According to PBE, Sn3SiC4 (Amm2) (Imm2 site ordering) (remark: doubtful) has a static dielectric constant of 13.5.
According to r2SCAN, Ga2NSb (P3m1) has a volume of 18.9 Å³/atom.
At the PBEsol level, LiH (Fm-3m) (-3.6% biaxial strain in the (111) plane) shows a calculated smallest direct gap of 2.664 eV.
According to PBE, Sr2ZrNbO6 (I4/m) (+1.2% biaxial strain in the (100) plane) has a lattice constant c of 8.386 Å, a density of 5.418 g/cm³, a mean distance to the nearest neighbour of 2.175 Å, a shortest distance from O to its first shell of neighbours of 2.035 Å, a longest distance from O to its first shell of neighbours of 2.132 Å and a strain normal to the (100) plane of -0.991 %.
According to PBEsol, μ-Fe6Ta7 has a net magnetic moment of 0.51 μB/atom.
At the PBE level, ZrHfO4 (P-4m2) shows a calculated smallest direct gap of 4.413 eV.
According to LDA, Mg4SeTe3 (P3m1) (remark: without LO-TO splitting) has a highest zone-center phonon frequency of 309 cm-1.
According to Stillinger-Weber (force field), a sheet of W2Se3S (-1% biaxial strain in its plane) (remark: without LO-TO splitting) has a highest zone-center phonon frequency of 456 cm-1.
According to LDA+U, the bismuth iron aluminum oxide Bi2FeAlO6 (R-3) has a volume of 11.2 Å³/atom.
At the PBE0 level, the titanium fluoride TiF4 (I4/mmm) shows a calculated band gap of 5.81 eV.
According to PBEsol, the indium gallium aluminum nitride In2GaAl2N5 (R3m) has a calculated band gap of 0.72 eV.
According to LDA, Zr6BSnSi (P-62m) (remark: doubtful: it includes the strain energy of another functional's geometry) has an energy relative to the P-6 order of 7.644 meV/atom.
At the HSE06@PBE level, the gallium aluminum nitride Ga2AlN3 (P63mc) (-3% biaxial strain parallel to (10-10), zero out-of-plane strain) shows a calculated smallest direct gap of 4.293 eV. As measured, Ga2AlN3 (alloy, P63mc) has a band gap of 4.09 eV (film, photoluminescence peak).
At the MACE-MPA-0 (machine-learned potential) level, antiperovskite ZnFe3N shows a shear modulus (Hill average) of 79.55 GPa, a Young's modulus (Hill average) of 205.7 GPa, an elastic constant C11 of 273.1 GPa, an elastic constant C12 of 111.4 GPa, an elastic constant C44 of 78.70 GPa and a Poisson's ratio (Hill average) of 0.293.
According to r2SCAN, the iridium silicide IrSi2 (Fm-3m) (-1.2% strain applied along the [001] axis) (remark: without LO-TO splitting) has a highest zone-center phonon frequency of 319 cm-1.
At the mBJ level, the magnesium titanium oxide MgTiO3 (I4/mcm) (remark: doubtful) shows a hole mass (harmonic mean over directions) of 0.812 m_e.